Simulation summary

Crystal; Space group; Method; Log moment slope with log volume; Hydrostatic bulk modulus [GPa]; experiment
CrN; No. 109; r²SCAN; 4.66; 223; CrN (Pnma): bulk modulus = 243 GPa (zero-pressure modulus from compression)